First-principles data

1. pyrochlore samarium dititanate, (100) surface: r2SCAN+rVV10 (remark: 4f levels left out) semilocal IP 2.80 eV, CBM depth below vacuum (semi-local functional) -0.51 eV
2. ZrCuSiAs-type ZnLaAsO: HSE06 calculated direct band gap 1.29 eV; vs observed: band gap 1.5 eV (tetragonal ZrCuSiAs-type, quoted from earlier work)
3. PrNiRh [Imma]: r²SCAN ΔE_H* (r2SCAN) -1.14 eV
4. CoHfGe [Pnma, orthorhombic], (112) surface: r²SCAN workfunction 4.33 eV
5. orthorhombic perovskite lanthanum indium oxide: HSE06 calculated direct band gap 4.38 eV
6. Ba3Cd9In2 [Immm]: r²SCAN E_form -0.33 eV per atom
7. Sc4As3Se [Cmmm]: GGA-PBEsol calculated E_gap 0.00 eV
8. Ba2CaUO6 [P21/c], neutral O vacancy, O-rich: r²SCAN ΔEf 5.09 eV
9. Ta3NaO8 [C2/c, monoclinic]: r²SCAN r2SCAN high-frequency relative permittivity 4.56
10. Hf5N2 [C2/c, monoclinic]: GGA-PBEsol calculated E_gap 0.00 eV
11. HgCaO2 [R-3m, rhombohedral]: HSEsol calculated direct band gap 4.15 eV, ρ_calc 6.73 g/cm³, energy relative to competing phases -112 meV per atom
12. Nb5HfC6 [C2/m, monoclinic], isolated Cl solute atom: r²SCAN ΔH_sol(Cl on C site) 1.49 eV, enthalpy of solution of Cl substituting for C at the solubility limit 3.57 eV, misfit volume of substitutional chlorine on the carbon sublattice 12.7 Å^3
13. NiAu3 [P4/mmm]: r²SCAN ρ_calc 17.08 g/cm³, energy relative to competing phases 59 meV per atom, cohesive energy (E_coh) 3.64 eV per atom, N(EF) 0.20 per eV per atom
14. CdNi2Gd [Pmma, orthorhombic]: r²SCAN calculated E_gap 0.00 eV
15. TiLiO2 [I4_1/amd, tetragonal], (001) surface, slab: large: RPBE E_ads(H) from RPBE 0.04 eV, E_ads(N) from RPBE 2.48 eV, hydrogen adsorption energy minus nitrogen adsorption energy calculated with the RPBE functional -2.439 eV
16. FeMn2Si [F-43m, cubic], (100) surface: r²SCAN surface energy σ 2.13 J m-2
17. Tm2O2S (thulium oxysulfide) [P-3m1, trigonal]: HSE06 (remark: 4f levels left out) calculated direct band gap 4.27 eV
18. Ti5Sc3N8 [R-3m, rhombohedral]: r2SCAN+rVV10 net spin moment 0.00 μB per atom
19. Y10S19 [P4_2/n, tetragonal]: r2SCAN+rVV10 atomic volume 20.2 A^3/atom
20. AlCo3Fe2 [P-3m1, trigonal]: r²SCAN rms group velocity of electrons at the Fermi energy 9.39 10⁵ m/s, plasma energy along the a direction 5.88 eV, ħω_p,b 5.88 eV, ωp (E ∥ c) 4.80 eV
21. V2MnO5 [Cmcm, orthorhombic]: r2SCAN+rVV10 E_form -2.50 eV per atom
22. Zn3Pd5Sr4 [P-6m2, hexagonal], N interstitial defect: r²SCAN binding energy for single-N insertion -0.60 eV, volume occupied by a single inserted N atom 9.1 Å^3, M_tot(host cell + one N atom) − M_tot(host cell) 0.00 μ_B
23. Ca7AgV8O16 [C2]: r²SCAN shear modulus G 89 GPa, E 224 GPa
24. NaAl(CO3)(OH)2 (sodium aluminum hydroxycarbonate) [Imma, orthorhombic]: r²SCAN ε_STH − ε_VBM 2.58 eV, stabilisation energy of the self-trapped hole relative to the delocalised hole 1.195 eV